ordered MoSe0.25S0.75Te, neutral molybdenum vacancy (VMo) (next to 3 S and 3 Te) in a sheet, 36 atoms per supercell, pure elements as reference / LDA (remark: doubtful: it includes the strain energy of another functional's geometry) / defect formation energy 4.84 eV
Ta6CN2 (space group P312) / PBEsol / average DOS within approximately ±0.4 eV of the Fermi level 0.306 states/eV per atom
ordered W0.5Mo0.5Ge0.5Si1.5 (space group #38) / PBE / average volume per atom 14.1 Å³/atom
Hf2NiCu (space group #38) / CHGNet 0.3.0 (machine-learned potential) (remark: doubtful: it relaxed to a cell whose proportions differ from the given one's by over 8%) / average volume per atom 16.6 Å³/atom
Ge2PBr (space group Pmn21) / rev-vdW-DF2 (remark: doubtful: the k-points may have missed a band edge, or a crossing of bands) / electron effective mass 0.28 mₑ
ordered GaP0.5As0.5 (space group #160) / AM05 / calculated width of the largest electronic gap close to E_F 0.998 eV / calculated gap between the highest occupied and lowest unoccupied levels 0.998 eV; vs experiment: GaP0.5As0.5 (alloy, F-43m): band gap 2.0 eV (300 K)
P (space group #64), substitutional selenium (SeP), site fraction 1/24 / PBEsol+D3(BJ) (remark: doubtful: it includes the strain energy of another functional's geometry) / energy of substitution 0.60 eV
WMo3Te8 (space group Imm2), neutral W-on-Mo antisite (site 1 of 2), 24-atom cell, from the pure elements / rev-vdW-DF2 / defect formation energy 0.62 eV